First-principles data

According to SCAN, MnFePtNi [Pmmm] (+2.25% shear strain between [100] and [010]) has a magnetization M of 0.0 μ_B/atom.
According to PBE+U, LiMn2F5 [Cmcm] has a magnetization M of 0.0 μ_B/atom.
According to LAK, FeCo3S8 [R-3] has a magnetization M of 0.2 μ_B/atom.
According to rev-vdW-DF2, MnNiSe2 [R3m] (on the lattice of MnNiTe2) has a magnetization M of 0.8 μ_B/atom.
At the DFT-LDA level, FeMnCdPb [P4mm] (under 3 GPa pressure) shows a magnetization M of 1.5 μ_B/atom.
According to GGA-PBE, MgCd2Cu3O6 [P3m1] has a magnetization M of 0.0 μ_B/atom.
According to GGA-PBEsol, PdNi7 [P2/m] has a magnetization M of 0.6 μ_B/atom.
According to GGA-PBE, Mn3Pd5Sn2 [R-3m] has a magnetization M of 1.3 μ_B/atom.
According to r2SCAN+rVV10, a 2D slab of TiVHfS6 has a magnetization M of 0.1 μ_B/atom.
When unstrained CaIrO3 (Cmcm) is measured, the saturation moment per atom is 0.008 μB (polycrystal, 5 K, SQUID magnetometry). At the GGA-PBE level, post-perovskite calcium iridate ((001) biaxial strain, ε_∥ = +1%, ε_⊥ = 0) shows a magnetization M of 0.2 μ_B/atom.
Experimentally, unstrained FeCl2 (R-3m) has a saturation moment per atom of 1.467 μB (single crystal, in a saturating field, 4.2 K, saturation magnetisation above the metamagnetic transition). At the WC level, FeCl2 [C2/m] (+1.5% uniaxial strain along [010], other dimensions held) (remark: not the ground state) shows a magnetization M of 0.0 μ_B/atom.
At the GGA-PBE level, FeCuIr4Se8 [F-43m] (+1% uniaxial strain along [001], other dimensions held) (remark: not the ground state) shows a magnetization M of 0.3 μ_B/atom.